Calculations on Co4PtGa5 in P4/mmm with DFT-r2SCAN (remark: metallic, and in good metals electrons carry most of the heat) yield a bulk/shear modulus ratio of 2.74, a longitudinal sound velocity of 5.14 km/s, a transverse sound velocity of 2.54 km/s, an average sound velocity of 2.86 km/s, a Debye temperature (Θ_D) of 368 K and an amorphous limit of the lattice thermal conductivity of 1.1 W/mK.

Calculations on K3SnTe3 in P21/c with r2SCAN+rVV10 yield a splitting of the top two valence bands of 0.14 eV.

Calculations on C14H20O6 in P-1 with r2SCAN+rVV10 yield a volume per atom of 9 Å3/atom. In the lab, it shows a volume of 9.40 Å³/atom (294 K, diffraction).

With DFT-r2SCAN, we obtain for monoclinic rubidium tantalate in C2/m an average Bader volume per Rb atom of 26.4 Å3, an average Bader volume per Ta atom of 9.3 Å3 and an average Bader volume per O atom of 15.6 Å3.

Calculations on CoPd5P in P4/mmm with DFT-r2SCAN yield an elastic constant C11 of 250 GPa, an elastic constant C12 of 167 GPa, an elastic constant C13 of 129 GPa, an elastic constant C33 of 263 GPa, an elastic constant C44 of 59.9 GPa and an elastic constant C66 of 103 GPa.

Calculations on Ba4GaI2Br in P2/m with r2SCAN+rVV10 yield a ratio of absorption cross-section to particle volume for a small sphere suspended in water at wavelengths of 400 to 700 nm of 23 μm²/μm³ and a ratio of absorption cross-section to particle volume for a small sphere suspended in water at wavelengths of 700 to 1350 nm of 17 μm²/μm³.

With DFT-r2SCAN, we obtain for Y2AmF8 in C2/m a density of states effective mass for electrons of 0.39 m_e, an effective density of states in the conduction band at 300 K of 6.1e+18 cm⁻³, a separation between the lowest conduction band and the next one of the same spin of 0.78 eV, an energy of the opposite-spin conduction band minimum above the CBM of 0.26 eV, a density of states effective mass of holes of 41 m_e and a 300 K effective density of valence-band states N_V of 6.6e+21 cm⁻³.

With DFT-r2SCAN, we obtain for KMg2AlF8 in C2/m a nearest-neighbour Al–F distance of 1.78 Å, a nearest-neighbour Mg–F distance of 1.93 Å and a nearest-neighbour K–F distance of 2.56 Å.

Calculations on KAtCl4 in I4/mcm with r2SCAN+rVV10 yield an E above hull of 0.0 meV atom⁻¹, a density of 3.43 g cm⁻³ and a formation energy E_f calculated with spin–orbit coupling (SOC) of -1.202 eV atom⁻¹.

Calculations on Y3Co2Si7 in Amm2 with DFT-r2SCAN yield an imaginary part of the dielectric constant due to interband transitions at 3 eV of 17 and an imaginary part of the dielectric constant due to interband transitions at 5 eV of 10.

Calculations on Y2NiN2 in I4/mmm with DFT-r2SCAN yield an average Y Bader charge of 1.90 e, an average Ni Bader charge of -0.21 e and an average N Bader charge of -1.79 e.

With DFT-r2SCAN, we obtain for Ba3Si2B6O16 in P-1 a volume per atom of 11 Å3/atom. In experiments on it, the volume is 11.49 Å³/atom (298 K, diffraction).

Calculations on LaAgCdAs2 in P3m1 with DFT-r2SCAN yield a volume per atom of 24 Å3/atom.

Calculations on La2AuZn4Ga3 in P-4m2 with DFT-r2SCAN yield a bulk modulus B_0 of 84 GPa.

Calculations on Ca2CrTaO6 in P21/m with r2SCAN+U yield a nearest-neighbour Ta–O distance of 1.96 Å, a nearest-neighbour Cr–O distance of 2.00 Å and a nearest-neighbour Ca–O distance of 2.29 Å.

Calculations on Ti2Au6In in C2/m with DFT-r2SCAN yield a partial DOS of Ti 3d states at E_F per eV and Ti atom of 1.05, a partial DOS of Au 5d states at E_F per eV and Au atom of 0.061, a partial DOS of In 5s states at E_F per eV and In atom of 0.038 and a partial DOS of In 5p states at E_F per eV and In atom of 0.13.